{"formula": "ordered Ge0.3Si0.7", "sg": "No. 160", "case": "6 GPa", "xc": "rVV10", "calculated Eg^dir [eV]": 1.004}
{"formula": "skippenite (Bi2Se2Te)", "xc": "PBE", "calculated Eg^dir [eV]": 0.543, "measured": "Bi2Se2Te (alloy, R-3m): band gap = 0.25 eV (ARPES at 10-80 K)"}
{"formula": "Ge2As2Te5", "sg": "No. 164", "case": "+4.5% (0001) biaxial strain", "xc": "r2SCAN", "remark": "doubtful: the gap is so narrow that the bands may be crossed or inverted", "calculated Eg^dir [eV]": 0.301}
{"formula": "NaPSeTe", "sg": "No. 156", "xc": "HSE06@PBE", "calculated Eg^dir [eV]": 0.335}
{"formula": "Mg2GaVP4", "sg": "I-4", "case": "-1% biaxial strain in the (100) plane", "xc": "r2SCAN", "calculated Eg^dir [eV]": 0.749}
{"formula": "Cu2GaInO4", "sg": "No. 164", "xc": "PBEsol0", "calculated Eg^dir [eV]": 3.687}
{"formula": "CsSnI2Br", "sg": "P4/mmm", "case": "+0.8% biaxial strain in the (001) plane", "xc": "revPBE", "calculated Eg^dir [eV]": 0.694, "measured": "CsSnI2Br (alloy, Pm-3m): band gap = 1.37 eV (film, optical absorption onset)"}
{"formula": "SnPbSi14", "sg": "P-42m", "xc": "HSE06", "calculated Eg^dir [eV]": 0.427}
{"formula": "TiSi2O6", "sg": "No. 21", "case": "12 GPa", "xc": "HSE06", "calculated Eg^dir [eV]": 6.243}
{"formula": "ordered Ge1.5Si1.5N4", "sg": "No. 6", "case": "+1.6% biaxial (001) strain at constant perpendicular cell length", "xc": "r2SCAN", "calculated Eg^dir [eV]": 3.610}
{"formula": "ordered Mo0.5W0.5Te2", "case": "2D slab, -1.5% in-plane biaxial strain", "xc": "HSE06@PBE", "calculated Eg^dir [eV]": 1.732}
{"formula": "CSiO4", "sg": "No. 173", "xc": "HSE06@PBE", "calculated Eg^dir [eV]": 8.176}
{"formula": "HfSiO4", "sg": "No. 166", "case": "+0.75% (0001) biaxial strain", "xc": "r2SCAN", "calculated Eg^dir [eV]": 5.303}
{"formula": "InGaAlP3", "sg": "P3m1", "case": "+3.6% shear strain between [1-100] and [0001]", "xc": "LDA", "calculated Eg^dir [eV]": 0.981}
{"formula": "cubic CaZrO3", "sg": "Pm-3m", "case": "at 3 GPa", "xc": "LDA", "calculated Eg^dir [eV]": 3.527}
{"formula": "Y2InGaO6", "sg": "No. 187", "case": "8 GPa", "xc": "PBEsol", "calculated Eg^dir [eV]": 2.909}